{"formula": "At (astatine)", "sg": "Cmce", "case": "2D slab, layer count 2", "xc": "rVV10", "ionisation energy [eV]": 5.7}
{"formula": "InO3Si", "sg": "P-31m", "case": "(11-20) slab, 9.5 Å thick", "xc": "mBEEF", "ionisation energy [eV]": 7.6}
{"formula": "FrLuS2", "case": "(11-20)-oriented film, thickness ≈ 8 Å, indices referred to the ordered cell, Rb substituted for the outermost Fr", "xc": "DFT-PBEsol", "ionisation energy [eV]": 4.4}
{"formula": "CsCuF3", "sg": "P4/mbm", "case": "(1 0 1) slab, 11.7 Å thick", "xc": "r2SCAN+D3(BJ)", "ionisation energy [eV]": 6.1}
{"formula": "AlAs3BGa", "sg": "Imm2", "case": "(1 0 0) slab, 3.8 Å thick", "xc": "DFT-PBEsol", "ionisation energy [eV]": 4.9}
{"formula": "scheelite lutetium niobate", "sg": "I41/a", "case": "(0 0 1) slab, 5.4 Å thick", "xc": "HISS", "ionisation energy [eV]": 9.1}
{"formula": "LiH2N", "sg": "C2/c", "case": "sheet, 3 layers", "xc": "optB88-vdW", "ionisation energy [eV]": 4.5}
{"formula": "H4N2Sr", "sg": "I41/amd", "case": "(1 1 0) slab, 7.7 Å thick", "xc": "DFT-HSE06", "ionisation energy [eV]": 5.2}
{"formula": "Na2Cu2ZrS4", "sg": "C2/m", "case": "(010) surface, 7.4 Å film", "xc": "HSE12s", "ionisation energy [eV]": 5.6}
{"formula": "CsAuTeSe2", "sg": "C2/c", "case": "(001) surface, 14.5 Å film", "xc": "OFR2", "ionisation energy [eV]": 4.7}
{"formula": "Rb2Se4Sn2Sr", "sg": "C2/m", "case": "(0 1 0) slab, 6.3 Å thick", "xc": "DFT-HSE06", "ionisation energy [eV]": 4.8}
{"formula": "AgMnO4 (silver permanganate)", "sg": "P21/c", "case": "(0 1 0) slab, 4.2 Å thick", "xc": "DFT-PBEsol", "ionisation energy [eV]": 6.7}
{"formula": "Mo2SSe2Te", "sg": "C2/m", "case": "2D slab, layer count 2", "xc": "DFT-r2SCAN", "ionisation energy [eV]": 5.8}
{"formula": "CdHgSe3Zn", "sg": "Cm", "case": "(0 1 0) slab, 8.4 Å thick", "xc": "DFT-r2SCAN", "ionisation energy [eV]": 5.8}
{"formula": "SnS (tin monosulfide)", "sg": "I4/m", "case": "(1 0 0) slab, 5.5 Å thick", "expt.": "SnS (Pnma): ionisation energy 4.71 eV (single crystal, (100) face, XPS valence band edge and secondary electron cutoff)", "xc": "DFT-PBEsol", "ionisation energy [eV]": 4.9}
{"formula": "CdZn4Te5", "sg": "Cm", "case": "(010) surface, 8.7 Å film", "xc": "DFT-PBEsol", "ionisation energy [eV]": 5.2}
{"formula": "CdMgTe3Zn", "sg": "Imm2", "case": "(0 1 0) slab, 6.7 Å thick", "xc": "mTASK", "ionisation energy [eV]": 5.5}
{"formula": "SeSr6Te5", "sg": "C2/m", "case": "(0 1 0) slab, 13.9 Å thick", "xc": "DFT-HSE06", "ionisation energy [eV]": 4.7}
{"formula": "AsGa4NP2", "sg": "P3m1", "case": "(11-20) slab, 9.3 Å thick", "xc": "DFT-r2SCAN", "remark": "doubtful: the cells may differ in a second way, such as a distortion that only some of them made, so their differences needn't come from the stated change", "ionisation energy [eV]": 5.2}
{"formula": "TeSe2", "sg": "C2/m", "case": "sheet, 3 layers", "xc": "DFT (LDA)", "ionisation energy [eV]": 5.1}
{"formula": "Cs3AuO (cesium auride oxide)", "sg": "P63/mmc", "case": "(10-10) slab, 20.1 Å thick", "xc": "DFT-r2SCAN", "ionisation energy [eV]": 2.9}
{"formula": "MgCd2STe2", "sg": "P3m1", "case": "(11-20) surface, 8.8 Å film", "xc": "DFT-PBEsol", "ionisation energy [eV]": 5.7}
{"formula": "ZnGeN2 (zinc germanium nitride)", "sg": "R3m", "case": "(11-20) slab, 8.0 Å thick", "xc": "DFT-PBEsol", "ionisation energy [eV]": 5.5}
{"formula": "LuO3Y", "sg": "R-3", "case": "(10-11) slab, 9.3 Å thick", "xc": "DFT-HSE06", "ionisation energy [eV]": 5.7}